DFT results

| compound | symmetry | case | experiment | functional | result |
|---|---|---|---|---|---|
| Li2Pd | P6/mmm, No. 191 | - | volume = 14.02 Å³/atom (diffraction) | r2SCAN meta-GGA | average volume per atom 13.8 Å3/atom |
| CaHPO4 | P1, No. 1 | (100) facet | - | r2SCAN meta-GGA | E_surf 0.65 J m⁻² |
| K3As | P63/mmc | - | density = 2.14 g/cm³ (hexagonal, calculated from crystal structure) | r²SCAN+rVV10 | ρ 2.19 g/cm3; energy relative to competing phases -95 meV/atom; cohesive energy 1.93 eV per atom |
| Ba2MgP2 | Cmc21, No. 36 | (130) facet | - | r²SCAN+rVV10 | IP 3.17 eV |
| larnite (Ca2SiO4) | - | - | - | derived from diffusion Monte Carlo on cohesion (with LDA's fixed nodes) and from the RPA on formation and cohesion (on r²SCAN's orbitals) | RPA underestimation of the cohesive energy 0.28 eV per atom |
| Zn2ScSbO6 | R3, No. 146 | - | - | HSE06 hybrid DFT | theoretical Eg (direct) 4.53 eV |
| monoclinic ZnWO4 | - | - | volume = 11.03 Å³/atom (diffraction) | a learned potential, at 300 K with vibrations, on a structure that the potential relaxed and DFT didn't | volume at 300 K from a machine-learned potential including vibrational effects 11.02 Å3/atom |
| NiRu3Ga4 | Pmmm | (001) surface, no spin | - | r2SCAN meta-GGA | E_surf 1.82 J m⁻² |
| SiAsS | C2/m, No. 12 | (100) facet | - | r²SCAN+rVV10 | E_surf 0.16 J m⁻² |
| CaCu2Zn9 | I41/amd, No. 141 | - | - | HSEsol | magnetic moment per atom 0.00 μB/atom |
| La12Co6Pb | Im-3, No. 204 | - | - | PBEsol+DMFT at 600 K with a fixed double counting, paramagnetic | Eg (DMFT, paramagnetic) 0.0 eV; effective mass enhancement from dynamical mean-field theory 1.21; DMFT Sommerfeld coefficient Cel/T per formula unit 25.6 mJ/(mol K²); largest equal-time local moment along one axis in DMFT 1.44 μ_B; largest long-time local moment (z component, paramagnetic DMFT) 0.16 μ_B |
| Ca2FeH6 | Fm-3m | reaction: release_H2 | - | the RPA on a reaction (on r²SCAN's orbitals) | ΔE_RPA for H2 evolution 1.08 eV per molecule |
| Nb21S8 | I4/m, No. 87 | - | - | r2SCAN meta-GGA | heat of formation -0.67 eV per atom |
| YCo2Si | Cmcm | - | - | r²SCAN+DMFT at 600 K with a fixed double counting, paramagnetic | Eg (DMFT, paramagnetic) 0.0 eV; effective mass enhancement from dynamical mean-field theory 1.36; DMFT Sommerfeld coefficient Cel/T per formula unit 7.9 mJ/(mol K²); largest equal-time local moment along one axis in DMFT 1.41 μ_B; largest long-time local moment (z component, paramagnetic DMFT) 0.25 μ_B |
| Y2SiSe | Cmcm | (010) surface | - | r²SCAN+rVV10 | E_surf 0.58 J m⁻² |
| Sr2WO5 | P1, No. 1 | - | - | G0W0 from r²SCAN (with r²SCAN's spin-orbit coupling added) | theoretical direct QP gap (G₀W₀+SOC) 5.01 eV; theoretical energy of the minimum direct gap above Eg in G₀W₀ with SO coupling 0.11 eV |
| Na2HgTe2 | Ibam | - | - | r²SCAN+rVV10 | bulk modulus B 21 GPa |
| half-Heusler LiMgP | F-43m, No. 216 | - | - | a learned potential, Reuss's bound at 300 K, on a structure that the potential relaxed and DFT didn't | bulk modulus in the Reuss approximation at 300 K computed with a machine-learned force field 55.5 GPa |
| MgAlH5 | C2221 | (001) surface | - | r2SCAN meta-GGA | E_surf 0.53 J m⁻² |
| FeSiB | Cmcm, No. 63 | (151) facet | - | r2SCAN meta-GGA | work function 4.72 eV |
| Sr2YTaO6 | I4/m | - | - | the RPA on formation and cohesion (on r²SCAN's orbitals) | atomisation energy per atom within the random phase approximation (RPA) 6.47 eV per atom; RPA-calculated E_form -3.46 eV per atom |
| Sc3In2Te6 | C2/m, No. 12 | - | - | r2SCAN meta-GGA | bulk modulus B 33 GPa |
| TiV5 | C2/m | double counting: fixed, bands: pbesol, kelvin: 600 | - | PBEsol+DMFT at 600 K with a fixed double counting, paramagnetic | Eg (DMFT, paramagnetic) 0.0 eV; effective mass enhancement from dynamical mean-field theory 1.36; DMFT Sommerfeld coefficient Cel/T per formula unit 41.1 mJ/(mol K²); largest long-time local moment (z component, paramagnetic DMFT) 0.49 μ_B; largest equal-time local moment along one axis in DMFT 1.99 μ_B |
| Sr2Zn3As2O2 | I4/mmm, No. 139 | - | - | AFQMC on the volume (with the RPA's size correction) | auxiliary-field QMC bulk modulus B 69.8 GPa; AFQMC equilibrium volume 17.52 Å3/atom; volume correction ΔV/V from AFQMC -0.2 % |